First-principles data

Q: What does DFT (LDA) give for a film, in (10$\bar{1}$0) orientation, of manganese antimonide (around 10 angstroms thick, outermost antimony swapped out for arsenic)?
A: The DOS near E$_{F}$ (about ±0.2 eV) is 0.758 states/eV per atom, the spin polarisation near the Fermi level is -6.79 % and the largest atomic spin magnetic moment is 3.267 μ_B.

Q: What does DFT-PBEsol give for orthorhombic calcium magnesium scandium germanide CaMgScGe$_{2}$ (No. 65)?
A: The ΔH$_{f}$ is -0.63 eV/atom.

Q: What does DFT-PBE give for the (010) surface of BaAu2PbO4 (C2/m) (7.6 Å film)?
A: The E$_{vac}$ − E$_{CBM}$ is 4.61 eV.

Task: estimate the DFT-PBEsol result for the (100) surface of Ir3Ni2 (C2/m) (7.5 Å film).
Answer: workfunction 5.47 eV

Task: estimate the SevenNet-l3i5 (machine-learned potential) result for the $\mathrm{P_{O}}$ defect (4-fold site) in hexagonal indium aluminum oxide InAlO$_{3}$ (No. 194) (site fraction 1/18).
Answer: energy of substitution 5.52 eV

Q: What does HSE06@PBE give for a 2D form of alpha-germanium monosulfide (1 monolayer)?
A: The calculated direct gap E$_{g}$,dir is 2.460 eV.
Experiment gives bulk GeS (Pnma) a smallest direct gap of 1.7 eV (single crystal, 20 K, photoreflectance).

Task: estimate the DFT-PBE result for the (010) orthorhombic nickel germanide surface (No. 62) (d$_{slab}$ = 7.0 Å).
Answer: workfunction 4.55 eV

Task: estimate the DFT-PBEsol result for the $\mathrm{Mg_{Ca}}$ defect in cubic perovskite CaNiH$_{3}$ (site fraction 1/8) (remark: doubtful).
Answer: DOS near E$_{F}$ (about ±0.4 eV) 0.175 states/eV per atom

Q: What does DFT-PBE give for the (11-20) surface of AgCuBr2 (P3m1) (6.3 Å film)?
A: The average nearest-neighbor distance ⟨d$_{NN}$⟩ is 2.471 angstrom, the film thickness measured between the outermost atomic centers is 4.747 angstrom and the shortest interatomic distance d$_{min}$ is 2.396 angstrom.

Task: estimate the DFT-PBEsol result for a film, in (0001) orientation, of Ir-Ni compound Ir$_{2}$Ni (thickness ≈ 13 Å, indexed as {111} in the underlying cubic cell, Pd substituted for the outermost Ir).
Answer: magnetic moment per atom 0.23 Bohr magnetons per atom

Q: What does DFT-PBE give for the (11$\bar{2}$0) trigonal Y$_{3}$Si$_{2}$I surface (No. 164) (d$_{slab}$ = 8.3 Å)?
A: The workfunction is 3.07 eV.

Q: What does DFT (LDA) give for a 2D form of MnP$_{2}$SnSe$_{6}$?
A: The electron effective mass m* is 1.07 m0.

Q: What does MACE-MPA-0 (machine-learned potential) give for the $\mathrm{Zn_{Cu}}$ defect in β-copper(I) iodide (No. 186) (site fraction 1/18)?
A: The energy of substitution is -0.25 eV.

Task: estimate the DFT-PBE result for the (100) tetragonal rutile vanadium dioxide surface (d$_{slab}$ = 13.7 Å).
Answer: surface energy 0.42 J/m2

Q: What does DFT-PBE give for Rh2O3 (R-3c) (remark: doubtful)?
A: The ΔH$_{f}$ is -0.61 eV/atom.
As measured, Rh2O3 (phase not stated) has a formation enthalpy of -383 kJ/mol (298 K).

Q: What does DFT-PBE give for the (0001) D019 NbCo$_{3}$ surface (d$_{slab}$ = 8.3 Å)?
A: The surface energy is 2.67 J/m2.

Q: What does DFT (LDA) give for a neutral Te interstitial in trigonal Te (P3221) (27-atom cell, from the pure elements) (remark: doubtful: it includes the strain energy of another functional's geometry)?
A: The defect formation enthalpy ΔH$_{f}$ is 1.83 eV.

Q: What does MACE-MPA-0+D3(BJ) (machine-learned potential) give for triclinic indium aluminum gallium oxide In$_{2}$Al$_{5}$GaO$_{12}$ (No. 1)?
A: The G$_{VRH}$ is 74.32 GPa, the Hill Young's modulus E$_{H}$ is 193.8 GPa, the highest Γ-point phonon frequency of the simulation cell is 785.5 cm⁻¹, the enthalpy of mixing ΔH$_{mix}$ from the Cm end members InGa$_{3}$O$_{6}$ and InAl$_{3}$O$_{6}$ is -0.544 meV per atom, the polycrystalline Poisson's ratio ν (Hill average) is 0.303 and the polycrystalline longitudinal elastic wave velocity v$_{l}$ is 7.418 km/s.

Task: estimate the DFT-HSE06 result for orthorhombic potassium triselenide (No. 36).
Answer: calculated electronic band gap 1.45 eV

Task: estimate the r2SCAN+rVV10 result for the (11$\bar{2}$0) rhombohedral InAlPAs surface (No. 160) (d$_{slab}$ = 12.2 Å).
Answer: IP 5.40 eV

Q: What does rigid-ion Morse (force field) give for orthorhombic Sn$_{4}$SiGe$_{3}$O$_{16}$ (No. 71)?
A: The volume is 10.5 Å3/atom.

Q: What does rev-vdW-DF2 give for a sheet of CuSnO2 (P4mm) (2 layers) (remark: doubtful)?
A: The DOS near E$_{F}$ (about ±0.2 eV) is 0.276 states/eV per atom.

Q: What does DFT-PBE give for the $\mathrm{Al_{Sn}}$ defect in orthorhombic silver tin antimonide Ag$_{6}$SnSb (No. 25) (site fraction 1/4)?
A: The energy of substitution is -0.05 eV.

Task: estimate the DFT-PBEsol result for a (110) film of Cu (about 11 Å thick).
Answer: cell parameter a 2.519 angstrom, unit-cell edge length b 3.562 angstrom, average nearest-neighbor distance ⟨d$_{NN}$⟩ 2.468 angstrom and thickness t measured between outermost atomic centres 9.883 angstrom

Task: estimate the DFT-PBEsol result for monoclinic RbGeBrI$_{2}$ (No. 8).
Answer: cell parameter a 8.259 angstrom, unit-cell edge length b 8.252 angstrom, cell length c 5.498 angstrom, crystallographic density D$_{x}$ 4.359 g/cm³, average nearest-neighbor distance ⟨d$_{NN}$⟩ 2.956 angstrom and mean shortest distance from Br to any other atom 2.535 angstrom

Task: estimate the WC result for the (110) aluminum antimonide surface (d$_{slab}$ = 17.4 Å).
Answer: calculated direct gap E$_{g}$,dir 1.173 eV
In the lab, bulk AlSb (F-43m) shows a smallest direct gap of 2.22 eV.

Task: estimate the DFT-PBEsol result for orthorhombic lithium copper gold oxide Li$_{2}$CuAuO$_{2}$ (No. 69).
Answer: electron effective mass m* 0.44 m0

Q: What does revTPSS give for the (11$\bar{2}$0) rhombohedral CdHgSeTe surface (No. 160) (d$_{slab}$ = 8.9 Å)?
A: The calculated direct gap E$_{g}$,dir is 1.161 eV.

Q: What does HSE06@PBE give for the (10$\bar{1}$0) wurtzite silicon carbide surface (film thickness: 8.0 Å, termination: H)?
A: The calculated electronic band gap is 3.99 eV.
In experiments on bulk SiC (2H, P63mc), the band gap is 3.2 eV.

Task: estimate the DFT (LDA) result for the (001) surface of Ti4NbN5 (Immm) (22.6 Å film).
Answer: calculated electronic band gap 0.00 eV

Task: estimate the DFT-PBE result for triclinic Li$_{2}$CuMoWO$_{8}$ (No. 1).
Answer: volume 11.3 Å3/atom

Q: What does DFT-r2SCAN give for the (100) surface of SrSnP (P4/nmm) (8.6 Å film)?
A: The workfunction is 3.34 eV.